Ca2Pd6SiP (space group Pmmn) by DFT (r2SCAN) => interband imaginary permittivity ε″ at 3 eV 11, interband imaginary permittivity ε″ at 5 eV 4.9
GdSb2O4I (space group P4/mmm) by DFT (r2SCAN) => average volume per atom 18 Å^3/atom
tetragonal CdSe (space group No. 87) by r2SCAN+rVV10 => formation energy from the elements -0.6 eV per atom; vs measured: CdSe (P63mc): formation enthalpy = -140 kJ/mol (298 K, thermochemical tables)
orthorhombic MgHf₃Pt₂ (space group No. 26) by DFT (r2SCAN) => occupation n_5d per Hf atom 3.1, barycentre of the filled part of the Hf 5d band referenced to the Fermi energy -2.65 eV, occupation n_5d per Pt atom 8.8, barycentre of the filled part of the Pt 5d band referenced to the Fermi energy -4.45 eV
monoclinic CdInVCl₆ (space group No. 5) by hybrid DFT (HSE06) => calculated smallest direct gap 1.67 eV
tetragonal ScInSn₂ (space group No. 123) by DFT (r2SCAN) => mean net atomic charge of Sc from Bader analysis 1.43 e, mean net atomic charge of In from Bader analysis -0.24 e, mean net atomic charge of Sn from Bader analysis -0.60 e
tetragonal La₅Ru₂Sb (space group No. 140), Mössbauer hyperfine parameters of 121Sb by DFT (r2SCAN) => Sb Mössbauer isomer shift with respect to InSb 1.36 mm/s, nuclear quadrupole coupling constant of antimony 0.40 mm/s, antimony electric field gradient (Vzz) -0.92 ×10²¹ V/m², electric field gradient asymmetry η at the antimony nucleus 0.00
K2MnF5 (space group C2/c) by hybrid DFT (HSE06) => calculated smallest direct gap 4.06 eV
SrPdAuGe2 (space group I-4m2) by DFT (r2SCAN) => 400–700 nm absorption cross section per volume of a sphere in water in the small-particle limit 22 μm²/μm³, 700–1350 nm absorption cross section per volume of a sphere in water in the small-particle limit 8.6 μm²/μm³
zinc-blende MnSe (space group No. 216) by DFT (r2SCAN) => occupation n_3d per Mn atom 5.3, VBM-referenced center of mass of the occupied Mn 3d partial DOS -2.36 eV, occupation n_4p per Se atom 5.1, VBM-referenced center of mass of the occupied Se 4p partial DOS -2.40 eV
C12H9NO4 (space group P-1) by r2SCAN+rVV10 shifted to the HSE06 gap => photon energy at which the direct absorption coefficient reaches 1 μm⁻¹ 3.90 eV, calculated absorption threshold measured from the band-gap energy 0.05 eV, photon energy at which the direct absorption coefficient reaches 10 μm⁻¹ 4.43 eV, α_dir(589 nm) 0.00 per μm, ideal solar cell efficiency for a 0.5 μm thick absorber with direct absorption only 0.1 %
orthorhombic Y₁₀Si₁₇ (space group No. 44) by DFT (r2SCAN) => bulk elastic modulus 89 GPa
La2Mg7 (space group R-3m) by DFT (r2SCAN) => interband imaginary permittivity ε″ at 0.5 eV 82, interband imaginary permittivity ε″ at 0.75 eV 62, interband imaginary permittivity ε″ at 1 eV 38, interband imaginary permittivity ε″ at 1.25 eV 31, interband imaginary permittivity ε″ at 1.5 eV 29, interband imaginary permittivity ε″ at 2 eV 17
monoclinic LiCaMnCl₅ (space group No. 15) by r2SCAN+U+rVV10 => density-of-states mass of conduction electrons 2.2 mₑ, effective conduction band density of states (300 K) 8.5e+19 per cm³, splitting between the lowest CB and the next like-spin CB 0.08 eV, effective hole mass 8.3 mₑ, density of states effective mass of holes 6.7 mₑ, effective density of states at the valence band edge at room temperature 4.4e+20 per cm³
Sr2Pt3CuGa4 (space group P-4m2) by DFT (r2SCAN) => ρ × λ (worst axis) 30.0 ×10⁻¹⁶ Ω m²
FeSnSbO6 (space group P-31c) by r2SCAN+U => CBM effective mass 8.00 mₑ
tetragonal NdPS₄ (space group No. 142) by DFT (r2SCAN) (remark: 4f levels left out) => hydrostatic pressure coefficient of the energy gap 38.8 meV/GPa, calculated band gap volume deformation potential -1.55 eV, calculated hydrostatic deformation potential of the lowest direct gap (dE/d ln V) -1.65 eV, bulk modulus of elasticity 39.8 GPa
tetragonal Hf₂TaPt₉ (space group No. 123) by DFT (r2SCAN) => mean imaginary part of the interband dielectric function from 800 to 2500 nm 15
Hf6MnZn5 (space group Immm) by DFT (r2SCAN) => interband imaginary permittivity ε″ at 3 eV 17, interband imaginary permittivity ε″ at 5 eV 8.0
CoC34O4 (space group R-3m) by r2SCAN+rVV10 => cobalt electric field gradient (Vzz) 17.4 ×10²¹ V/m², electric field gradient asymmetry η at the cobalt nucleus 0.00, magnitude of e²qQ/h at the Co site 177 MHz, Co NQR frequency ν_NQR (highest line) 37.8 MHz
monoclinic Cd₂PtPuO₆ (space group No. 12) by DFT (r2SCAN) => energy offset ΔE to the next same-spin valence band 0.04 eV
rhombohedral Ti₃V₃Sn₂ (space group No. 155) by DFT (r2SCAN) => occupation n_5p per Sn atom 3.3, barycentre of the filled part of the Sn 5p band referenced to the Fermi energy -3.27 eV
orthorhombic ScOBr (space group No. 59) by r2SCAN+rVV10 => in-plane conduction-band effective mass 1.2 mₑ, density-of-states mass of conduction electrons 3.4 mₑ, effective conduction band density of states (300 K) 1.6e+20 per cm³, energy separation to the next conduction band 0.28 eV, effective hole mass 1.7 mₑ, hole eff. mass (in-plane) 1.1 mₑ
monoclinic Hf₄Nb₂In₃C₃ (space group No. 15) by DFT (r2SCAN) => hafnium 5d density of states at the Fermi energy per eV per hafnium atom 0.57, niobium 4d density of states at the Fermi energy per eV per niobium atom 0.94, indium 5s density of states at the Fermi energy per eV per indium atom 0.017, indium 5p density of states at the Fermi energy per eV per indium atom 0.12, carbon 2p density of states at the Fermi energy per eV per carbon atom 0.044